Calculated properties

monoclinic ZrWGe<sub>4</sub> (#3)
functional: PET-MAD-S 1.6 (machine-learned potential)
bulk modulus K: 129 GPa

orthorhombic SnSi<sub>3</sub> (#42)
functional: PET-OMat-S (machine-learned potential)
bulk modulus K: 63 GPa

rhombohedral B<sub>6</sub>N<sub>5</sub>P (#146)
functional: PBEsol
bulk modulus K: 317 GPa

theta-tantalum mononitride
functional: PBE
bulk modulus K: 338 GPa
lab value: bulk modulus = 351 GPa (powder, in situ high-pressure X-ray diffraction)

trigonal SnSi<sub>5</sub> (#156)
functional: PBE
bulk modulus K: 74 GPa

silicon (Si)
functional: Tersoff (force field)
bulk modulus K: 98 GPa
lab value: bulk modulus = 98 GPa (isothermal)

trigonal GaAlCO (#156)
functional: revPBE
bulk modulus K: 103 GPa

trigonal Y<sub>2</sub>InAlN<sub>4</sub> (#156)
functional: PET-OMat-S (machine-learned potential)
bulk modulus K: 117 GPa

tetragonal tungstic oxide (#129)
functional: r2SCAN
bulk modulus K: 177 GPa
lab value: WO3 (P21/c): bulk modulus = 27 GPa

monoclinic In<sub>2</sub>Ga<sub>3</sub>As<sub>5</sub> (#5)
functional: r²SCAN+SOC
bulk modulus K: 66 GPa

orthorhombic Mg<sub>4</sub>H<sub>7</sub>F (#38)
functional: PET-MAD-S 1.6 (machine-learned potential)
bulk modulus K: 58 GPa

orthorhombic zirconium germanate (ZrGeO<sub>4</sub>) (#65)
functional: PBEsol
bulk modulus K: 218 GPa
lab value: ZrGeO4 (I41/a): bulk modulus = 238 GPa

trigonal BiInGa<sub>2</sub>O<sub>6</sub> (#164)
functional: SevenNet-l3i5 (machine-learned potential)
bulk modulus K: 156 GPa

CuAlCr2Se6 (R3)
functional: MACE-MPA-0 (machine-learned potential)
bulk modulus K: 38 GPa

cubic YGa<sub>3</sub>N<sub>4</sub> (#221)
functional: LDA
bulk modulus K: 195 GPa

LiAg3Cl4 (P-43m)
functional: PET-OMat-S (machine-learned potential)
bulk modulus K: 27 GPa

orthorhombic RuCuAl<sub>2</sub> (#67)
functional: MACE-MPA-0 (machine-learned potential)
bulk modulus K: 162 GPa

monoclinic Fe<sub>2</sub>CoNiB<sub>4</sub> (#6)
functional: MACE-MPA-0 (machine-learned potential)
bulk modulus K: 253 GPa

tetragonal CoPdSi<sub>2</sub> (#99)
functional: PET-OMat-S (machine-learned potential)
bulk modulus K: 171 GPa

orthorhombic GeSiO<sub>4</sub> (#65)
functional: PW91
bulk modulus K: 247 GPa

cubic indium monotelluride (InTe) (#225)
functional: MACE-MPA-0 (machine-learned potential)
bulk modulus K: 36 GPa
lab value: bulk modulus = 69.7 GPa (6-coordinate)

rhombohedral Sc<sub>4</sub>AlN<sub>5</sub> (#166)
functional: PET-MAD-S 1.6 (machine-learned potential)
bulk modulus K: 210 GPa

monoclinic Mg<sub>2</sub>Cd<sub>2</sub>P<sub>2</sub>BrCl (#5)
functional: PET-OMAD-S (machine-learned potential)
bulk modulus K: 26 GPa

trigonal Al<sub>3</sub>NPAs (#156)
functional: MACE-MPA-0 (machine-learned potential)
bulk modulus K: 96 GPa

orthorhombic WSi<sub>2</sub>O<sub>6</sub> (#21)
functional: PBEsol
bulk modulus K: 78 GPa

NaCl-type indium(III) phosphide
functional: optB88-vdW
bulk modulus K: 71 GPa
lab value: bulk modulus = 130 GPa (6-coordinate, high-pressure phase)

K3P (P63/mmc)
functional: LDA
bulk modulus K: 17 GPa

SnSiO4 (P-421m), on the lattice of SnGeO4
functional: r2SCAN
bulk modulus K: 150 GPa

cubic Sr<sub>2</sub>FeMnO<sub>6</sub> (#225)
functional: PET-OMat-S (machine-learned potential)
bulk modulus K: 123 GPa

Zn3H4O5 (P-3m1)
functional: rev-vdW-DF2
bulk modulus K: 65 GPa

YScGaN3 (P3m1)
functional: SevenNet-l3i5 (machine-learned potential)
bulk modulus K: 187 GPa

trigonal PbSi<sub>3</sub>C<sub>2</sub>Ge<sub>2</sub> (#156)
functional: revPBE+D3(BJ)
bulk modulus K: 83 GPa